Calculated properties

compound  space group  case  measured  method  remark  result
AlAu3  Pm-3m  -  -  GW (G₀W₀@PBEsol)  -  computed band gap 0.00 eV
GaAl3BP5  R3m  +1% biaxial strain in the (0001) plane  -  PBEsol  doubtful  static dielectric constant 11.5
CPb3  P3m1  -  -  r²SCAN  without LO-TO splitting  highest zone-center phonon 490 cm⁻¹
LiVTe2  P63/mmc  +1% biaxial strain in the (0001) plane  -  HSE06  -  lowest optical phonon at the zone centre (negative if imaginary) 36.37 cm⁻¹
Sc3MoRu2  P4/mmm  -  -  HSE06  -  formation energy -0.33 eV per atom
anti-ThCr2Si2-type La2BiO2  -  +1.6% biaxial strain in the (001) plane, other dimensions held  -  SevenNet-l3i5 (machine-learned potential)  without LO-TO splitting  highest zone-center phonon 392 cm⁻¹
Sn2Ge3C5Si2  P1  -  -  SevenNet-0 (machine-learned potential)  -  elastic Debye temperature 385.8 K
VPt  P4/mmm  -  volume 14.08 Å³/atom (diffraction)  MS2  -  volume 13.9 Å³ per atom
Y2NiAg  Amm2  +6.75% shear strain between [001] and [100]  -  r2SCAN+rVV10  -  density of states within about 0.2 eV of the Fermi level 0.626 states/eV per atom; mean Fermi velocity 4.118 10⁵ m/s; energy relative to the unstrained cell 8.373 meV/atom; shear stress 1.843 GPa
Hf3Rh2Pt  P4/mmm  -  -  rev-vdW-DF2  -  computed band gap 0.00 eV
RbAsTe2  R3m  -  -  LMBJ  -  electron effective mass 0.16 electron masses
manganese gallium selenide  I-4  -3.6% biaxial strain in the (001) plane  unstrained MnGa2Se4 (I-4): volume 24.76 Å³/atom (diffraction)  B3LYP  -  volume 25.9 Å³ per atom
ordered Mg0.2Cd0.8Te  R3m  +0.75% uniaxial strain along [1-100]  -  r²SCAN  -  computed smallest direct gap 1.361 eV
Au2AlAsS4  P1  -  -  MACE-MPA-0+D3(BJ) (machine-learned potential)  -  bulk modulus 24 GPa
RaIn2H6  R3m  -  -  PBEsol  without LO-TO splitting  highest zone-center phonon 1627 cm⁻¹
HfTi2N  Cmmm  -  -  PBEsol  -  formation energy -1.11 eV per atom